Computed values

## AlB2-type lutetium diboride (No. 191)
PBE0 results
lattice parameter a: 3.237 Å
length of lattice vector c: 3.701 Å
expt.: a = 3.246, c = 3.704 Å (hexagonal)

## cubic K2Te (potassium telluride) (No. 225)
r2SCAN+D3 results
lattice parameter a: 8.109 Å
expt.: a = 8.15 Å (fluorite, X-ray diffraction)

## orthorhombic K2PdSe10 (No. 55)
DFT-r2SCAN results
lattice parameter a: 8.474 Å
unit-cell parameter b: 16.719 Å
length of lattice vector c: 11.189 Å

## Tl2Hg3S4 (C2/c)
RPBE results
remark: it relaxed far from the starting structure
lattice parameter a: 13.494 Å
unit-cell parameter b: 6.715 Å
length of lattice vector c: 16.983 Å
β angle: 112.36 degrees

## Na2Ti2As2O (I4/mmm)
DFT-r2SCAN results
lattice parameter a: 4.063 Å
length of lattice vector c: 15.180 Å
expt.: a = 4.081, c = 15.331 Å (anti-K2NiF4 type, 310 K, powder neutron diffraction)

## monoclinic SrHI3O9 (No. 14)
SCAN results
lattice parameter a: 7.031 Å
unit-cell parameter b: 15.993 Å
length of lattice vector c: 7.338 Å
β angle: 93.12 degrees

## full-Heusler Ru2MnSi
PBE+D3 results
lattice parameter a: 5.856 Å
expt.: a = 5.887 Å (powder)

## C15 ScAl2 (Fd-3m)
r2SCAN+rVV10 results
lattice parameter a: 7.544 Å
expt.: a = 7.58 Å (powder XRD)

## chloropyromorphite (lead chlorophosphate)
r2SCAN+D3 results
lattice parameter a: 9.975 Å
length of lattice vector c: 7.285 Å
expt.: a = 9.97, c = 7.33 Å (pyromorphite)

## monoclinic BaNd2Ti3O10 (No. 11)
DFT (LDA) results
remark: it relaxed far from the starting structure
lattice parameter a: 7.598 Å
unit-cell parameter b: 7.509 Å
length of lattice vector c: 14.162 Å
β angle: 97.53 degrees

## W10O29 (P2/m)
revPBE results
lattice parameter a: 12.314 Å
unit-cell parameter b: 3.813 Å
length of lattice vector c: 24.021 Å
β angle: 94.71 degrees
expt.: a = 12.08, b = 3.782, c = 23.62 Å (polycrystal, powder X-ray diffraction, on the paper's own axes)

## orthorhombic Cr2SiO4 (chromium(II) orthosilicate) (No. 70)
rVV10 results
lattice parameter a: 5.781 Å
unit-cell parameter b: 9.693 Å
length of lattice vector c: 11.109 Å
expt.: a = 5.701, b = 9.585, c = 11.165 Å (diffraction, on the paper's own axes)

## tetragonal NaInTe2 (No. 140)
r2SCANh results
lattice parameter a: 8.372 Å
length of lattice vector c: 7.247 Å
expt.: a = 8.33, c = 7.27 Å (diffraction)

## D88 Zr5Si3
LAK results
lattice parameter a: 8.059 Å
length of lattice vector c: 5.636 Å
expt.: a = 7.87, c = 5.547 Å (impurity-stabilised (C, N, B or O))

## K4Nb2S11 (Pca21)
r2SCAN+rVV10 results
lattice parameter a: 13.093 Å
unit-cell parameter b: 7.417 Å
length of lattice vector c: 17.830 Å
expt.: a = 13.107, b = 7.471, c = 17.966 Å (293 K, diffraction, on the paper's own axes)

## tetragonal YNi2B2C (yttrium nickel borocarbide) (No. 139)
rVV10 results
lattice parameter a: 3.559 Å
length of lattice vector c: 10.473 Å
expt.: a = 3.529, c = 10.538 Å (300 K)

## CuAl2-type iron digermanide
rVV10 results
lattice parameter a: 5.969 Å
length of lattice vector c: 4.987 Å
expt.: a = 5.911, c = 4.951 Å (CuAl2 type)

## alpha-diantimony tetroxide
DFT-PBEsol results
lattice parameter a: 5.477 Å
unit-cell parameter b: 4.843 Å
length of lattice vector c: 11.805 Å
expt.: a = 5.444, b = 4.809, c = 11.769 Å (cervantite (orthorhombic), 300 K, powder XRD full-profile refinement, on the paper's own axes)

## tetragonal Cu2CoSnS4 (copper cobalt tin sulfide) (No. 121)
revPBE results
lattice parameter a: 5.460 Å
length of lattice vector c: 10.855 Å
expt.: a = 5.402, c = 10.805 Å (stannite, 300 K)

## K2Cd(CN)4 (Fd-3m)
RPBE results
lattice parameter a: 13.376 Å
expt.: a = 12.87 Å (H1_1 (spinel type), diffraction)

## B2 thallium(I) chloride
r2SCAN-L results
lattice parameter a: 3.848 Å
expt.: a = 3.843 Å (CsCl type (B2))

## delafossite copper indium oxide
r2SCAN+D4 results
lattice parameter a: 3.295 Å
length of lattice vector c: 17.304 Å
expt.: a = 3.29, c = 17.39 Å (3-layer polytype, powder)

## α-tin monoxide
HSEsol results
lattice parameter a: 3.764 Å
length of lattice vector c: 4.810 Å
expt.: a = 3.804, c = 4.826 Å (tetragonal PbO (B10) type)

## cubic Eu3Fe5O12 (europium iron garnet) (No. 230)
r2SCAN+D4 results
lattice parameter a: 12.449 Å
expt.: a = 12.498 Å (garnet)

## epsilon-tellurium tetraiodide
DFT-r2SCAN results
lattice parameter a: 17.373 Å
length of lattice vector c: 12.081 Å
expt.: a = 16.12, c = 11.2 Å (tetragonal, X-ray diffraction)

## orthorhombic CuSe3Br (No. 53)
DFT-r2SCAN results
lattice parameter a: 14.378 Å
unit-cell parameter b: 4.860 Å
length of lattice vector c: 7.540 Å
expt.: a = 14.363, b = 4.488, c = 7.696 Å (diffraction, on the paper's own axes)

## orthorhombic YAlO3 (yttrium orthoaluminate) (No. 62)
rVV10 results
lattice parameter a: 5.396 Å
unit-cell parameter b: 7.467 Å
length of lattice vector c: 5.237 Å
expt.: a = 5.329, b = 7.37, c = 5.178 Å (single crystal, single-crystal X-ray diffraction, on the paper's own axes)

## hexagonal niobium diboride
DFT-PBE results
lattice parameter a: 3.109 Å
length of lattice vector c: 3.326 Å
expt.: a = 3.089, c = 3.3 Å (ε, AlB2 type)

## D03 Fe3Ga
revPBE+D3 results
lattice parameter a: 5.687 Å
expt.: a = 5.812 Å

## Heusler Ni2ZrAl
DFT-PBEsol results
lattice parameter a: 6.056 Å
expt.: a = 6.12 Å

## monoclinic TaNi3
HSE06+D3 results
lattice parameter a: 4.438 Å
unit-cell parameter b: 4.983 Å
length of lattice vector c: 8.452 Å
β angle: 100.96 degrees
expt.: a = 4.532, b = 5.125, c = 8.632 Å (quoted cell, on the paper's own axes)

## cubic CeSn3 (No. 221)
LAK results
lattice parameter a: 4.833 Å
expt.: a = 4.722 Å (ordered Cu3Au type)